We ran r2SCAN on Y$_{2}$Co$_{12}$As$_{7}$ in P-6 and found that its magnetic polarization J is 0.40 T and its electron spin polarisation at ε$_{F}$ is 68 %. Experimentally, Y2Co12As7 (P63/m) has a saturation moment per atom of 0.18 μB (powder, 1.8 K, SQUID magnetometry at 7 T).
When Ca2LaTaO6 in C2/m is calculated with r2SCAN, the enthalpy of formation is -3.34 eV per atom.
When KBiNiBr$_{6}$ in P312 is calculated with r2SCAN+U+rVV10, the volume per atom is 32.9 Å3/atom.
When difluorobenzene in P2$_{1}$/c is calculated with HSE06, the calculated band gap is 5.01 eV.
We ran r2SCAN on Pd4Zn2GaSn in P4/mmm and found that its plasma frequency is 7.21 eV, its RMS Fermi velocity is 9.22 ×10⁵ m/s, its ρ$_{0}$ × λ is 8.99 ×10⁻¹⁶ Ω m², its smallest principal plasma frequency is 7.13 eV, its ω$_{p}$,max is 7.37 eV and its ρ × λ (best axis) is 8.75 ×10⁻¹⁶ Ω m².
We ran r2SCAN on Sc8CS4 in R-3m and found that its volume per atom is 19.0 Å3/atom.
We ran r2SCAN on HfPd$_{5}$Cu$_{2}$ in I4/mmm and found that its occupation n_5d per Hf atom is 2.7, its barycentre of the filled part of the Hf 5d band referenced to the Fermi energy is -3.54 eV, its occupation n_4d per Pd atom is 9.3, its barycentre of the filled part of the Pd 4d band referenced to the Fermi energy is -3.30 eV, its occupation n_3d per Cu atom is 9.8 and its barycentre of the filled part of the Cu 3d band referenced to the Fermi energy is -2.42 eV.
We ran HSE06 on BAsO$_{3}$ in P-1 and found that its calculated min. direct gap is 5.79 eV and its calculated band gap with SOC is 5.56 eV.